In experiments on unstrained InAs (zincblende, F-43m), the highest zone-centre phonon is 217.4 cm⁻¹ (300 K, polarized micro-Raman). At the PBE level, zinc-blende InAs (+3% (110) biaxial strain) (remark: without LO-TO splitting) shows an ω_max(Γ) of 194 cm⁻¹. In the lab, HfO2 (Fm-3m) shows a volume of 11.15 Å³/atom (diffraction). According to SevenNet-l3i5 (machine-learned potential), cubic HfO2 has a mean atomic volume of 10.9 Å³ per atom. At the PBE level, alpha-CdSO4 shows an electron effective mass m* of 0.43 m_0. According to MEAM (force field), rock-salt TiN (external pressure of 9 GPa) (remark: without LO-TO splitting) has an ω_max(Γ) of 490 cm⁻¹.